## zinc-blende AlAs (space group F-43m), -0.75% biaxial strain in the (110) plane
DFT (r2SCAN) results
lowest zone-centre optic mode frequency (negative when imaginary): 360.5 1/cm
directionally averaged lattice thermal conductivity κ_L at 300 K: 102.4 W m⁻¹ K⁻¹
Tr(κ_L)/3 at 300 K with zero isotopic mass variance: 102.4 W m⁻¹ K⁻¹
observed: unstrained AlAs (sphalerite, F-43m): thermal conductivity = 84 W/(m K) (300 K)

## Ge2S3Se (space group Pm), -1% biaxial strain in the (100) plane
DFT (LDA) results
energy relative to the unstrained structure: 2.348 meV/atom
avg. in-plane stress (+ = tension): -1.956 GPa

## MgLaPd2Ge (space group I-4m2)
DFT (r2SCAN) results
resistivity ρ at 300 K: 65.9 uOhm cm

## GeS2 (space group P3121), -1.5% isotropic strain within the (0001) plane
HISS results
calculated smallest direct gap: 3.537 eV
energy relative to the unstrained structure: 2.331 meV/atom
avg. in-plane stress (+ = tension): -1.118 GPa

## Fe2Al3Ga (space group C2)
DFT (LDA) results
remark: doubtful: the gap is so narrow that the bands may be crossed or inverted
calculated E_gap: 0.14 eV

## Ca2SnSb2 (space group Immm)
DFT (PBEsol) results
lowest zone-centre optic mode frequency (negative when imaginary): 54.54 1/cm

## PtPdZn (space group I4mm)
HISS results
average volume per atom: 14.3 Å^3/atom

## NaLi2BiI6 (space group R3)
DFT (PBEsol) results
calculated E_gap: 2.61 eV

## TaTi2SiC4 (space group P3m1)
r²SCAN+SOC results
calculated E_gap: 0.00 eV

## SrNa2SiSSe3 (space group Cm)
GW (G0W0 from r²SCAN) results
calculated smallest direct gap: 4.038 eV

## B1 CaO, -1.6% isotropic strain within the (111) plane
DFT (LDA) results
remark: without LO-TO splitting
highest Γ-point phonon frequency: 311 1/cm
observed: unstrained CaO (Fm-3m): highest zone-centre phonon = 295 cm⁻¹ (infrared dielectric response)

## NaTl2AlF6 (space group Fm-3m)
BLYP results
harmonic mean of the directional hole effective masses: 1.226 m0
G_H: 16.81 GPa
aggregate Young's modulus Y (VRH): 44.40 GPa
elastic stiffness constant C11: 58.78 GPa
elastic stiffness constant C12: 32.43 GPa

## BTeF (space group R3m)
DFT (LDA) results
electron effective mass: 0.33 m0

## AlSCl (space group C2/m)
DD-r²SCANH results
calculated smallest direct gap: 6.306 eV

## C15 NbCr2, under biaxial strain of +1.5% in the (001) plane, other dimensions fixed
DFT (LDA) results
calculated E_gap: 0.00 eV

## Ag2In2Zr2Te3Se3 (space group Pm)
DFT (LDA) results
remark: doubtful: it includes the strain energy of another functional's geometry
ΔH_f: -0.56 eV/atom